Calculated properties

1. BaMgSr₃ (C2/m): r2SCAN spontaneous magnetization 0.006 T, spin polarisation at the Fermi level 16 %
2. Ga₂InSr₅ (I4/mcm): r2SCAN spontaneous magnetization 0.016 T, spin polarisation at the Fermi level 42 %
3. kagome Fe₃Sn₂: r2SCAN spontaneous magnetization 1.04 T, spin polarisation at the Fermi level -23 % [experimental value: net moment 1.18 μB/atom (roughly, at 5 K)]
4. Co₃Ga₄Mn (P4/mmm): r2SCAN spontaneous magnetization 0.26 T, spin polarisation at the Fermi level -18 %
5. Co₄ScZr₃ (Pmmm): r2SCAN spontaneous magnetization 0.28 T, spin polarisation at the Fermi level 59 %
6. CrGeRbSe₃ (P2₁/m): r2SCAN+rVV10 spontaneous magnetization 0.22 T
7. BaCeFeO₆Sr (F-43m): r2SCAN+U spontaneous magnetization 0.33 T, spin polarisation at the Fermi level 100 %
8. Li4PaS5 (I4/m): r2SCAN spontaneous magnetization 0.062 T, spin polarisation at the Fermi level -80 %
9. CsPuSSe (R3m): r2SCAN+rVV10 spontaneous magnetization 0.46 T
10. C20H16CoN6O10 (P-1): r2SCAN+rVV10 spontaneous magnetization 0.071 T
11. BiCa₂GdO₆ (R3): r2SCAN spontaneous magnetization 0.56 T
12. CsIrGe (P4/nmm): r2SCAN+rVV10 spontaneous magnetization 0.012 T, spin polarisation at the Fermi level 34 %
13. BaMg₂PdZn (P4/mmm): r2SCAN spontaneous magnetization 0.033 T, spin polarisation at the Fermi level 26 %
14. CoGaRhS₄ (P4₁22): r2SCAN spontaneous magnetization 0.098 T, spin polarisation at the Fermi level 100 %
15. Co₃CrN₄ (I-42m): r2SCAN spontaneous magnetization 0.15 T, spin polarisation at the Fermi level 2 %
16. Fe6Ni2Pt (C2/m): r2SCAN spontaneous magnetization 2.02 T, spin polarisation at the Fermi level -58 %
17. ClCu₆O₈Tl (Fm-3m): r2SCAN spontaneous magnetization 0.12 T, spin polarisation at the Fermi level 75 %
18. KScPuCl6 (P-31c): r2SCAN+U spontaneous magnetization 0.25 T
19. EuOs2P2 (I4/mmm): r2SCAN spontaneous magnetization 0.90 T, spin polarisation at the Fermi level 35 %
20. ordered La₂AgGa₀.₅Al₀.₅ (R-3m): r2SCAN spontaneous magnetization 0.028 T, spin polarisation at the Fermi level 21 %
21. MoNi₁₄Ti (P4/mmm): r2SCAN spontaneous magnetization 0.33 T, spin polarisation at the Fermi level -82 %
22. Y7Zn2Te2 (Imm2): r2SCAN spontaneous magnetization 0.042 T, spin polarisation at the Fermi level 15 %
23. Ba₂O₆PoPu (P-1): r2SCAN+U spontaneous magnetization 0.28 T
24. Cu₃LiMnS₄ (P-43m): r2SCAN spontaneous magnetization 0.22 T, spin polarisation at the Fermi level 100 %